compound & symmetry & system & method & remark & magnetic moment per atom [μB/atom] & experiment \\
\hline
L12 Fe₃Ga & - & - & DFT (r2SCAN) & - & 1.81 & - \\
Ta₂ZrTiO₈ & Pmm2 & - & DFT (PBEsol) & doubtful & 0.16 & - \\
MnZrO3 & R3c & - & PBE+U & - & 0.00 & - \\
Y₃TiO₆ & P-62m & -1% biaxial strain in the (0001) plane & HSE03 & - & 0.10 & - \\
6H-perovskite Ba₃Ru₂FeO₉ & - & - & DFT (r2SCAN) & - & 0.66 & - \\
MnFePdNi & P4mm & - & DFT (PBEsol) & - & 1.85 & - \\
PdFePtNi & Pmmm & - & DFT (PBE) & - & 1.14 & - \\
L12 Ni3Fe & Pm-3m & - & DFT (PBE) & - & 1.19 & saturation moment per atom = 1.183 μB (magnetic induction) \\
Cu₂CoSnSe₄ (copper cobalt tin selenide) & Fmm2 & +2.25% shear strain between [100] and [010] & WC & - & 0.00 & - \\
MnFePtNi & Pmmm & +1.6% biaxial strain in the (010) plane & DFT (PBE) & - & 1.77 & - \\
VOBr (vanadium(III) oxide bromide) & - & atomically thin sheet, +4% uniaxial strain along a shortest lattice vector & DFT (PBE) & - & 0.67 & - \\
Pd₃Fe & C2/m & - & WC & - & 1.00 & Pd3Fe (phase not stated): saturation moment per atom = 1.09 μB (atomically ordered, extrapolated to 0 K and infinite field, magnetic induction) \\
VWSe4 & Cmmm & - & DFT (PBEsol) & - & 0.06 & - \\
CrNiO₂ & P3m1 & - & DFT (PBEsol) & - & 1.12 & - \\
B2 MnPd & - & +2% uniaxial strain along [001], other dimensions held & DFT (PBEsol) & - & 0.00 & - \\
Ni3Ga & Pm-3m & - & PW91 & - & 0.20 & Ni3Ga (Pm-3m): saturation moment per atom = 0.029 μB (doped with 0.1 at.% Fe; printed per Fe atom, magnetization) \\